Calculated properties

Cd<sub>6</sub>S<sub>5</sub>Te (P1)
functional: Stillinger-Weber (force field)
volume: 26.2 Å³ per atom

K<sub>2</sub>NbO<sub>6</sub>Sb (Fm-3m)
functional: RPBE
calculated band gap: 1.35 eV

CsCl-type potassium bromide
functional: r2SCAN+D4
volume: 30.9 Å³ per atom
experimental value: KBr (Fm-3m): volume = 35.94 Å³/atom (diffraction)

ordered NiGe<sub>0.5</sub>Si<sub>0.5</sub>, (001)-oriented film, roughly 12 angstroms thick, using the ordered phase's crystallographic axes, outermost germanium atoms replaced by hafnium
functional: DFT (r2SCAN)
calculated band gap: 0.00 eV

diamond-cubic germanium
functional: DFT-PBE
density of states within about 0.4 eV of the Fermi level: 0.047 states/eV per atom

ordered GaSe<sub>0.75</sub>S<sub>0.25</sub> (Cm), free-standing 2D crystal, thickness of 4 layers
functional: rVV10
cleavage energy: 0.31 J/m²

BiPb(001) (Fm-3m), 16.0-Å-thick slab
functional: RPBE
density of states within about 0.2 eV of the Fermi level: 0.733 states/eV per atom

RuNiGe2 (P21/m), (001) surface, 12.6 Å film
functional: DFT (r2SCAN)
work function: 4.61 eV